Computed values

We ran r²SCAN on Li₂PdAu [Fm3̄m, No. 225] (remark: without LO-TO splitting) and found that its highest Γ-point phonon frequency is 426 cm-1.

We ran r²SCAN on ordered Sn₀.₂₅Si₀.₇₅ [P4̄m2, No. 115] (+2.25% uniaxial strain along [110]) (remark: without LO-TO splitting) and found that its highest Γ-point phonon frequency is 450 cm-1.

We ran PET-OMAD-S (machine-learned potential) on NaNbS₂ [P6₃/mmc, No. 194] (+1.5% biaxial strain in the (10-10) plane) (remark: without LO-TO splitting) and found that its highest Γ-point phonon frequency is 391 cm-1.

When 1T-SnS₂ is calculated with PET-OMat-S+D3(BJ) (machine-learned potential) (remark: without LO-TO splitting), the highest Γ-point phonon frequency is 337 cm-1. When it is measured, the highest zone-centre phonon is 339 cm⁻¹ (single crystal, room-temperature far-infrared reflectivity).

We ran MACE-MPA-0 (machine-learned potential) on CuBiO2 [R-3m] (remark: without LO-TO splitting) and found that its highest Γ-point phonon frequency is 331 cm-1.

We ran GGA-PBE on tetragonal GeO₂ (+2% biaxial strain in the (001) plane) (remark: without LO-TO splitting) and found that its highest Γ-point phonon frequency is 755 cm-1. Experimentally, unstrained GeO2 (rutile, P42/mnm) has a highest zone-centre phonon of 870 cm⁻¹ (single crystal, B2g, Raman).

When CsTiSSe [Pmm2, No. 25] is calculated with SevenNet-0 (machine-learned potential) (remark: without LO-TO splitting), the highest Γ-point phonon frequency is 304 cm-1.

When MnAl [Pm3̄m, No. 221] is calculated with GGA-PBE (remark: without LO-TO splitting), the highest Γ-point phonon frequency is 334 cm-1.

We ran SevenNet-0 (machine-learned potential) on Mo₅B₆ [Cmmm, No. 65] (remark: without LO-TO splitting) and found that its highest Γ-point phonon frequency is 726 cm-1.

We ran PET-MAD-S 1.6 (machine-learned potential) on LiBaAs [P6̄m2, No. 187] (remark: without LO-TO splitting) and found that its highest Γ-point phonon frequency is 345 cm-1.

When w-InN (+3% biaxial strain in the (0001) plane) is calculated with vdW-DF-cx (remark: without LO-TO splitting), the highest Γ-point phonon frequency is 514 cm-1. Experimentally, InN (F-43m) has a highest zone-centre phonon of 457 cm⁻¹ (film, Raman scattering).

When Cs₄RhCuC₄ [P3̄m1, No. 164] is calculated with PET-OMat-S (machine-learned potential) (remark: without LO-TO splitting), the highest Γ-point phonon frequency is 1748 cm-1.

We ran PET-OMat-S (machine-learned potential) on Mn₃Ni₃Sn₂ [P4mm, No. 99] (remark: without LO-TO splitting) and found that its highest Γ-point phonon frequency is 262 cm-1.

We ran GGA-PBEsol on CdHgZnS₃ [P3m1, No. 156] (remark: without LO-TO splitting) and found that its highest Γ-point phonon frequency is 323 cm-1.

We ran PET-OMat-S (machine-learned potential) on TiGeO4 [Cmmm] (remark: without LO-TO splitting) and found that its highest Γ-point phonon frequency is 771 cm-1.

When zinc-blende BeSe [F-43m] (+1.5% shear strain between [110] and [001]) is calculated with GGA-PBEsol (remark: without LO-TO splitting), the highest Γ-point phonon frequency is 514 cm-1. Measurements on BeSe (F-43m) find a highest zone-centre phonon of 501 cm⁻¹ (film, Raman scattering).

When SiGe [P3m1] (+2% biaxial strain in the (0001) plane) is calculated with Tersoff (force field) (remark: without LO-TO splitting), the highest Γ-point phonon frequency is 494 cm-1. When Si0.5Ge0.5 (diamond-type random alloy, Fd-3m) is measured, the highest zone-centre phonon is 490 cm⁻¹ (film, 300 K, Raman scattering).

When PdCuAl₂ [P3̄m1, No. 164] (on the lattice of AuCuAl2) is calculated with EAM (force field) (remark: without LO-TO splitting), the highest Γ-point phonon frequency is 242 cm-1.

We ran GGA-PBE on TlNaCl₂ [R3̄m, No. 166] (remark: without LO-TO splitting) and found that its highest Γ-point phonon frequency is 161 cm-1.

We ran MACE-MPA-0 (machine-learned potential) on ordered TlCl₀.₅I₀.₅ [Amm2, No. 38] (-4.5% uniaxial strain along [100], other dimensions held) (remark: without LO-TO splitting) and found that its highest Γ-point phonon frequency is 112 cm-1.

When Pb4SeSTe2 [P2/m] is calculated with MACE-MPA-0 (machine-learned potential) (remark: without LO-TO splitting), the highest Γ-point phonon frequency is 150 cm-1.

When GeHf₅N₈ [F4̄3m, No. 216] is calculated with GGA-PBEsol (remark: without LO-TO splitting), the highest Γ-point phonon frequency is 820 cm-1.

When Ge₂HfTiO₆ [P4/mmm, No. 123] is calculated with MACE-MPA-0 (machine-learned potential) (remark: without LO-TO splitting), the highest Γ-point phonon frequency is 776 cm-1.

When Zn₇Se₂Te₅ [R3m, No. 160] is calculated with PET-OMat-S (machine-learned potential) (remark: without LO-TO splitting), the highest Γ-point phonon frequency is 215 cm-1.

When Ge3S2Se [P-3m1] is calculated with GGA-PBE (remark: without LO-TO splitting), the highest Γ-point phonon frequency is 248 cm-1.

We ran GGA-PBEsol on γ-CuI (remark: without LO-TO splitting) and found that its highest Γ-point phonon frequency is 146 cm-1. In experiments on it, the highest zone-centre phonon is 126 cm⁻¹ (300 K, inelastic neutron scattering).

When CsLiMoSe₄ [F4̄3m, No. 216] is calculated with GGA-PBEsol (remark: without LO-TO splitting), the highest Γ-point phonon frequency is 360 cm-1.

When In₄P₂BiSb [R3m, No. 160] is calculated with MACE-MPA-0 (machine-learned potential) (remark: without LO-TO splitting), the highest Γ-point phonon frequency is 278 cm-1.

When Al₃PAsBi [Imm2, No. 44] is calculated with MACE-MPA-0 (machine-learned potential) (remark: without LO-TO splitting), the highest Γ-point phonon frequency is 384 cm-1.

When tausonite (SrTiO₃) (-1% biaxial strain in the (110) plane) is calculated with GGA-PBE (remark: without LO-TO splitting), the highest Γ-point phonon frequency is 530 cm-1. As measured, unstrained SrTiO3 (cubic perovskite, Pm-3m) has a highest zone-centre phonon of 544 cm⁻¹ (single crystal, 300 K, infrared ellipsometry).

When ordered Sn₀.₂Si₀.₈C [I4̄, No. 82] is calculated with GFN1-xTB (tight binding) (remark: without LO-TO splitting), the highest Γ-point phonon frequency is 784 cm-1.

When MgYAuPb [F4̄3m, No. 216] (+2% biaxial strain in the (001) plane) is calculated with SevenNet-0 (machine-learned potential) (remark: without LO-TO splitting), the highest Γ-point phonon frequency is 183 cm-1.